When rhombohedral KLiNb$_{2}$O$_{6}$ [R3] is calculated with HSE06@PBE, the computed bandgap is 4.57 eV.
We ran DFT (LDA) on Ru7Co [Amm2] (+0.5% uniaxial strain along [001]) and found that its computed bandgap is 0.00 eV.
We ran DFT-PBE on hexagonal KLaF$_{4}$ [P$\bar{6}$m2] and found that its computed bandgap is 4.60 eV.
We ran DFT-PBEsol on rhombohedral AgBiSe$_{2}$ [R$\bar{3}$m] and found that its computed bandgap is 0.86 eV. Experimentally, AgBiSe2 (P-3m1) has a band gap of 0.6 eV (at an unstated temperature).
We ran GW (G0W0 from PBEsol) on beta-NaS [P63/mmc] (+3% biaxial strain in the (0001) plane) and found that its computed bandgap is 2.95 eV.
When SnSi3O8 [Cmmm] is calculated with GLLB-SC, the computed bandgap is 5.65 eV.
When rhombohedral AgLi$_{6}$BiO$_{6}$ [R$\bar{3}$m] is calculated with PBE0@PBE, the computed bandgap is 2.66 eV.
When cubic Mg$_{2}$Pb [Fm$\bar{3}$m] (at p = 4.5 GPa) is calculated with DFT-PBE, the computed bandgap is 0.00 eV.
When triclinic Li$_{3}$AlAs$_{2}$Mo$_{2}$O$_{14}$ [P$\bar{1}$] (uniaxial strain ∥ [001]: +1.2%) is calculated with PBE0@PBE, the computed bandgap is 5.46 eV.
When GeBi4Te7 [P-3m1] is calculated with LAK, the computed bandgap is 0.68 eV. In experiments on it, the band gap is 0.21 eV (electrical resistivity).
We ran DFT-HSE06 on anatase TiO$_{2}$ ((001)-plane biaxial strain: +3%, cell clamped out of plane) and found that its computed bandgap is 3.48 eV. In the lab, unstrained TiO2 (anatase, I41/amd) shows a band gap of 3.18 eV.
When trigonal Cd$_{2}$AsCl [P3m1] is calculated with PBE0, the computed bandgap is 0.00 eV.
When AlBN2 [Pmmn] (at 2 GPa) is calculated with PBE0@PBE, the computed bandgap is 5.32 eV.
We ran DFT (LDA) on trigonal Ga$_{3}$PAs$_{2}$ [P3m1] and found that its computed bandgap is 0.63 eV.
We ran TPSS on orthorhombic Mg$_{2}$CdPb [Pmm2] (biaxial ε$_{∥}$ = -3%, (100) plane) and found that its computed bandgap is 0.00 eV.
We ran DFT-HSE06 on trigonal Ge$_{4}$S$_{7}$Se [P3m1] ((0001)-plane biaxial strain: +3%, cell clamped out of plane) and found that its computed bandgap is 0.74 eV.
When B2 OsSi is calculated with DFT-PBE, the computed bandgap is 0.00 eV. In experiments on OsSi (cubic, P213), the band gap is 0.34 eV.
When tetragonal MgZnO$_{2}$ [P$\bar{4}$m2] (biaxial ε$_{∥}$ = -2%, (001) plane) is calculated with DFT-PBEsol, the computed bandgap is 2.02 eV. As measured, Mg0.5Zn0.5O (alloy) has a band gap of 4.5 eV (film).
When tetragonal SnGeO$_{2}$ [P4/nmm] (biaxial ε$_{∥}$ = +1.6%, (001) plane) is calculated with HSE06@PBE, the computed bandgap is 1.74 eV.
We ran revPBE on rock-salt CdTe [Fm-3m] (-3% biaxial strain in the (001) plane) and found that its computed bandgap is 0.00 eV. In experiments on unstrained CdTe (F-43m), the band gap is 1.49 eV (300 K).
When orthorhombic SnZn$_{4}$O$_{5}$ [Imm2] is calculated with DFT-PBEsol, the computed bandgap is 0.00 eV.
When Zr3Si3N8 [R-3m] is calculated with HSE06@PBE, the computed bandgap is 2.36 eV.
We ran DFT-PBEsol on Sn2SSe [Pmmn] and found that its computed bandgap is 0.00 eV.
We ran PBE0 on cubic K$_{2}$CuBiBr$_{6}$ [Fm$\bar{3}$m] and found that its computed bandgap is 2.47 eV.